First-principles data

With rigid-ion Morse (force field), we obtain for ordered Mg₀.₂₅Zn₀.₇₅O [I4̄2m, #121] ((100) in-plane biaxial strain of +1.5%) a lowest optical phonon at the zone centre (negative if imaginary) of 164.1 cm⁻¹.

With DFT (r2SCAN), we obtain for GeSi5 [Pmma] (at 4.5 GPa) a theoretical band gap of 0.7 eV.

Calculations on K2PdC2 [P-3m1] (-2.25% biaxial strain in the (10-10) plane) with DFT (r2SCAN) yield an energy relative to the unstrained cell of 12.68 meV/atom and a mean in-plane stress, positive in tension of -3.442 GPa.

With DFT (PBEsol), we obtain for Zr5TiN6 [C2/m] (+3% uniaxial strain along [001]) a longest distance from N to its first shell of neighbours of 2.347 Å and a mean transverse strain of -0.782 %.

Calculations on O₉Pb₃Ti₂Zr [Pmm2, #25] (-4.5% equibiaxial strain in (010), other strain components zero) with PET-OMat-S+D3(BJ) (machine-learned potential) yield an energy relative to the unstrained cell of 46.30 meV/atom and a mean in-plane stress, positive in tension of -14.07 GPa.

Calculations on SrGaAl2Si [P-3m1] (+1% uniaxial strain along [1-100]) with DFT (PBE) yield a density of states within about 0.2 eV of the Fermi level of 0.313 states/eV per atom, an energy relative to the unstrained cell of 0.449 meV/atom and a uniaxial stress, positive in tension of 0.605 GPa.

Calculations on ordered RbSnCl₁.₅I₁.₅ [Pmmm, #47] with rev-vdW-DF2 yield a volume of 42 Å³ per atom.

With PBE0@PBE, we obtain for ordered Mg₀.₂₅Cd₀.₂₅Zn₀.₅O [Pm, #6] (strained +4.5% in shear between [100] and [010]) a theoretical band gap of 3.0 eV.

With PET-MAD-S 1.6 (machine-learned potential), we obtain for ordered Mg₀.₇₅Cd₀.₂₅Te [P4̄3m, #215] a longitudinal speed of sound in a polycrystal of 3.474 km/s, a transverse speed of sound in a polycrystal of 1.647 km/s and an elastic Debye temperature of 170.2 K.

Calculations on AlB₂N₂P [Cm, #8] with PBE+D3(BJ) yield an energy of formation of -0.5 eV per atom.

Calculations on ordered MoS₀.₂₅Se₀.₂₅Te₁.₅ [Pm, #6] with MACE-MPA-0+D3(BJ) (machine-learned potential) yield an energy of formation of -0.4 eV per atom.

With GFN1-xTB (tight binding), we obtain for As₄BGa₃ [P4̄3m, #215] a volume of 21 Å³ per atom.

Calculations on CuO₄Sn₃ [P4mm, #99] ((001) in-plane biaxial strain of -0.8%) with r²SCAN+D3(BJ) yield a strain normal to the (001) plane of 0.782 %.

Calculations on CoCu [C2/m, #12] (-0.8% strain applied along the [100] axis) with DFT (PBE) yield a largest spin moment on one atom of 1.593 μB, an energy relative to the unstrained cell of 0.102 meV/atom and a uniaxial stress, positive in tension of -0.815 GPa.

Calculations on inverse trirutile Cr2WO6 [P42/mnm] (spins ferromagnetic) with DFT (r2SCAN) (remark: doubtful: it includes the strain energy of another functional's geometry) yield an energy of formation of -2.4 eV per atom.

With DFT (PBEsol), we obtain for CrFePtPd [Pmm2] (on the lattice of CrFePtNi) a mean distance to the nearest neighbour of 2.547 Å and a mean distance from the Pd site to its 12 nearest neighbours of 2.578 Å.

Calculations on ordered MoSe₀.₅Te₁.₅ [P3m1, #156] with rVV10 yield a theoretical band gap of 0.5 eV.

Calculations on MnS₂Zn [P3̄m1, #164] with DFT (PBE) (remark: not the ground state) yield a volume of 17 Å³ per atom.

Calculations on Co₇Ge₆Ti₄ [Im3̄m, #229] with DFT (PBE) (remark: doubtful: it includes the strain energy of another functional's geometry) yield an energy of formation of -0.4 eV per atom.

With PBE+D3(BJ), we obtain for Se₄TaW [P6̄m2, #187] a lattice constant a of 3.363 Å, a lattice constant c of 12.55 Å, a density of 9.195 g/cm³ and a mean distance to the nearest neighbour of 2.565 Å. In experiments on W0.50Ta0.50Se2 (alloy, CdCl2 type, R-3m), the density is 8.999 g/cm³ (powder, X-ray density).

With DFT-LDA, we obtain for ordered In₀.₅Ga₀.₅As₀.₅Sb₀.₅ [R3m, #160] ((0001) in-plane biaxial strain of +1.5%) a strain normal to the (0001) plane of -0.918 %.

Calculations on alpha-O₂Te ((001) in-plane biaxial strain of -0.8%) with HSE06@PBE yield a theoretical smallest direct gap of 4.020 eV. Experimentally, unstrained O2Te (alpha-O2Te (paratellurite), P41212) has a smallest direct gap of 3.79 eV (powder, diffuse reflectance spectroscopy).

With PW91, we obtain for BiIn [Pm3̄m, #221] a density of states within about 0.2 eV of the Fermi level of 0.620 states/eV per atom and a mean Fermi velocity of 10.93 10⁵ m/s.

With MACE-MPA-0 (machine-learned potential), we obtain for filled skutterudite Fe₄LaP₁₂ ((001) in-plane biaxial strain of -0.5%) an energy relative to the unstrained cell of 0.879 meV/atom and a mean in-plane stress, positive in tension of -2.023 GPa.